Calculated properties

| formula | symmetry | system | method | remark | computed electronic band gap [eV] | experimental value |
|---|---|---|---|---|---|---|
| FeRu4In5 | P4/mmm | at 2.5 GPa | GGA-PBEsol | - | 0.00 | - |
| CoCu3 | I4/mmm | - | HSE06 | - | 0.00 | - |
| Ag3SO4F | P-43m | -3.6% biaxial strain in the (001) plane | HSE06 | - | 2.46 | - |
| monoclinic Tl2Se5 | C2/m | - | HSE06 | - | 0.85 | - |
| monoclinic ordered BCl0.5Br2.5 | Pm | - | HSE06+D3 | - | 5.07 | - |
| Cu2CdSiTe4 | Fmm2 | - | TM | - | 0.60 | - |
| Mg2NiAl | P63/mmc | +1.5% uniaxial strain along [1-100] | LDA | - | 0.00 | - |
| monoclinic Ta2Ti3 | C2/m | - | GGA-PBEsol | - | 0.00 | - |
| trigonal InAl5P3Sb3 | P3m1 | - | WC | - | 0.00 | - |
| Mo2SSe3 | P21/m | - | GFN1-xTB (tight binding) | doubtful: it relaxed to a cell whose proportions differ from the given one's by over 8% | 0.99 | - |
| Ca3Mn2O7 | I4/mmm | - | PBEsol+DMFT | not the ground state | 1.54 | Ca3Mn2O7 (Cmc21): band gap = 1.29 eV (polycrystal, 295 K, diffuse reflectance) |
| orthorhombic Sr4Al5Cd | Amm2 | - | r²SCAN | - | 0.00 | - |
| 1T-NbSe2 | - | +2.4% uniaxial strain along [11-20] | PBEsol+DMFT | - | 0.00 | unstrained NbSe2 (P63/mmc): band gap = 0 eV (a metal, no gap) |
| tetragonal Co4Ga | I4/m | -3.6% biaxial strain in the (001) plane | GGA-PBEsol | - | 0.00 | - |
| AgCu2GaTe4 | Pmm2 | - | HSE06 | - | 0.00 | - |
| tetragonal CO2 | P42/mnm | at 4 GPa | HSE06+D3 | - | 8.51 | - |
| orthorhombic Na3NbS2Se2 | Cmm2 | on the lattice of Ag3NbS2Se2 | RS-DDH | - | 3.96 | - |
| orthorhombic ZrCoGe | Pnma | +1% biaxial strain in the (001) plane | HSE06 | - | 0.00 | - |
| monoclinic Sr2YSbO6 | P21/c | at 8 GPa | DD-PBE0 | - | 6.98 | - |
| γ′-AlCo3 | - | -1.5% biaxial strain in the (001) plane | GGA-PBEsol | - | 0.00 | - |
| WRu8 | I4/mmm | - | GGA-PBEsol | - | 0.00 | - |
| orthorhombic Ba2SrO3 | Immm | Imm2 order | HSE06 | - | 3.56 | - |
| hexagonal SrI2 | P63/mmc | - | HSE06 | - | 3.04 | - |
| MoAl8 | I4/mmm | - | LDA+SOC | - | 0.00 | - |
| rhombohedral Ga5N4Sb | R3m | - | HSE06 | - | 0.00 | - |
| cubic Rb2AgBiBr6 | Fm-3m | - | HSE06@PBE | - | 2.13 | - |
| cubic UNi2In | Fm-3m | +2.4% biaxial strain in the (001) plane | GGA-PBEsol | - | 0.00 | unstrained UNi2In (MnCu2Al type, Fm-3m): band gap = 0 eV (a metal, no gap) |
| orthorhombic CsRbZnH4 | Cmcm | - | HSE06 | - | 2.51 | - |
| monoclinic PbZrO3 | P21/m | -1.2% uniaxial strain along [010] | GGA-PBEsol | - | 2.74 | - |
| ZrPtSi | Pnma | +2% uniaxial strain along [001] | HSE06 | - | 0.00 | - |
| rhombohedral Lu3Fe2Co6Ni | R-3m | - | GGA-PBEsol | - | 0.00 | - |
| NbNiSi3 | Cmmm | +1.6% uniaxial strain along [001] | HSE06 | - | 0.00 | - |